First-principles data

ordered Zn0.75Cd0.25Se0.25S0.5Te0.25 in Cm was studied in r2SCAN, where its average volume per atom equals 24.0 Å³/atom.

Nb2AlC in R-3m ((0001)-plane biaxial strain: -1.5%) was studied in HSE06, where its average volume per atom equals 14.4 Å³/atom.

KAg2VO4 in I-42m (at a pressure of 2.5 GPa) was studied in MS0, where its average volume per atom equals 14.9 Å³/atom.

MgCuPdAu in Pmmm was studied in HSE06, where its average volume per atom equals 15.1 Å³/atom.

wurtzite BeSe was studied in GFN1-xTB (tight binding), where its average volume per atom equals 17.0 Å³/atom.

Within HSE03, Ba3Ca3Bi2SbH3 in R32 (at a pressure of 8 GPa) is found to have an average volume per atom of 24.5 Å³/atom.

Ag2VPO6 in C2/m (at a pressure of 2 GPa) was studied in PBEsol, where its average volume per atom equals 11.7 Å³/atom. When Ag2VPO6 (C2/m) at ambient pressure is measured, the volume is 12.33 Å³/atom (diffraction).

Within HSE12, La2Ag3AuSi4 in C222 (at a pressure of 3 GPa) is found to have an average volume per atom of 19.1 Å³/atom.

Cu3Al in P6_3/mmc was studied in PET-OMAD-S (machine-learned potential), where its average volume per atom equals 12.0 Å³/atom.

Within r2SCAN+D4, RbNaAuSb in Ama2 is found to have an average volume per atom of 32.1 Å³/atom.

LaRuZn in P-6m2 was studied in OFR2, where its average volume per atom equals 21.2 Å³/atom.

Pd4Ge in P2/m was studied in r2SCAN+SOC, where its average volume per atom equals 15.8 Å³/atom.